DFT results

monoclinic intermetallic Au₃Cu (space group #11) / PET-OMat-S (machine-learned potential) / heat of formation -0.03 eV atom⁻¹; vs experimental value: Au3Cu (phase not stated): formation enthalpy -16.1 kJ/mol (298 K)
trigonal scandium lanthanum aluminum oxide (ScLaAl₂O₆) (space group #164) / DFT (LDA) / hole conductivity effective mass (directional harmonic mean) 1.654 m_e
trigonal hafnium zirconium platinum telluride (HfZrPtTe₆) (space group #156) / hybrid DFT (HSE06) / calculated band gap 0.00 eV
rhombohedral Zn₂SnSiO₆ (space group #146) / OFR2 / calculated band gap 2.13 eV
tetragonal SrCuSBr (space group #129) / hybrid DFT (HSE06) / theoretical density 4.630 g/cm3 / average nearest-neighbour interatomic distance 2.775 Å / lattice parameter a 4.712 Å / lattice constant c 8.500 Å / average distance from the Br site to its 4 nearest neighbors 3.051 Å
cubic intermetallic HfNbIr₆ (space group #225) / WC / near-Fermi-level density of states (DOS, window half-width ≈ 0.2 eV) 0.539 states/eV per atom
hexagonal zirconium nickel silicide (Zr₂NiSi₃) (space group #194) / hybrid DFT (HSE06) / near-Fermi-level density of states (DOS, window half-width ≈ 0.4 eV) 0.278 states/eV per atom / arithmetic mean of the Voigt and Reuss shear moduli 107.1 GPa / aggregate Young's modulus Y (VRH) 265.7 GPa / second-order elastic constant C11 313.4 GPa / second-order elastic constant C12 97.38 GPa / second-order elastic constant C13 85.65 GPa
cubic intermetallic TiMnCoGa (space group #216) / DFT (PBEsol) / ν (Hill average) 0.287 / longitudinal sound velocity v_l (polycrystalline) 6.483 km/s / transverse acoustic velocity v_T in polycrystalline form 3.542 km/s / Debye temperature Θ_D from the average sound velocity 512.6 K
tetragonal lithium mercury aluminum selenide (LiHg₂AlSe₄) (space group #121) / PET-OMat-S (machine-learned potential) / volume 27.1 Å³ per atom
trigonal vanadium molybdenum tantalum selenide (VMo₂TaSe₈) (space group #156), constrained to the VMo₂TaS₈ lattice / r²SCAN+rVV10 / spin polarization near E_F -14.26 % / largest atomic spin magnetic moment 1.022 μB
3R-CuAlO₂, uniaxially strained by +2% along [0001] / DFT (PBEsol) / volume 10.1 Å³ per atom; vs experimental value: unstrained CuAlO2 (R-3m): volume 10.04 Å³/atom (diffraction)
hexagonal vanadium cobalt germanide (VCo₆Ge₆) (space group #191) / PET-OMat-S (machine-learned potential) / arithmetic mean of the Voigt and Reuss shear moduli 94.01 GPa / aggregate Young's modulus Y (VRH) 238.2 GPa / second-order elastic constant C11 275.2 GPa / second-order elastic constant C12 100.1 GPa / second-order elastic constant C13 100.5 GPa / second-order elastic constant C33 399.8 GPa